DFT results

Calculations on GaIn4As4Sb [I-4m2, No. 119] (-0.75% biaxial strain parallel to (001)) with DFT-r2SCAN (remark: without LO-TO splitting) yield a top zone-centre optical mode of 242 cm⁻¹.
Calculations on HgMg3S2Se2 [R3m, No. 160] with DFT (LDA) yield an atomic volume of 24.2 Å^3/atom.
Calculations on MgLaIrGe2 [I-4m2] with DFT (LDA) yield a density of states within about 0.2 eV of the Fermi energy of 0.462 states/eV per atom.
With DFT-PBEsol, we obtain for InCuSiTe4 [I-4, No. 82] (remark: doubtful) a static relative permittivity of 14.0.
Calculations on FeAl [Imma] (+3% biaxial strain in the (001) plane) with DFT-r2SCAN yield an atomic volume of 13.3 Å^3/atom. Experimentally, unstrained FeAl (Pm-3m) has a volume of 12.32 Å³/atom (diffraction).
With DFT-r2SCAN, we obtain for the tin carbide Sn3C5 [P-43m, No. 215] a calculated density of 6.668 g cm⁻³, an average nearest-neighbour interatomic distance of 1.861 Å, a unit-cell parameter a of 4.697 Å and a ⟨dNN⟩ (C site, 4-fold coordination) of 1.977 Å.
Calculations on Rb2LaScS4 [P-3m1] with DFT-PBEsol yield a K0 of 44 GPa.
Calculations on In2AgCuSe2Te2 [P1, No. 1] (sheared by +2.25% between the [010] and [100] axes) with DFT-r2SCAN yield an E(ε) − E(0) of 1.141 meV/atom and a stress in shear of 0.564 GPa.
Calculations on intermetallic Ta8MnMo [P-1, No. 2] with DFT-r2SCAN yield an atomic volume of 17.0 Å^3/atom.
With DFT-PBEsol, we obtain for SbInO3 [Pna21] a theoretical min. direct gap of 2.667 eV.
Calculations on intermetallic MgSc3Pt2 [P4/mmm, No. 123] with MS1 yield a ΔHf of -0.90 eV per atom.
Calculations on the calcium magnesium selenide CaMg5Se6 [C2/m, No. 12] (+0.5% biaxial strain parallel to (100)) with PBE0 yield a theoretical electronic band gap of 3.67 eV.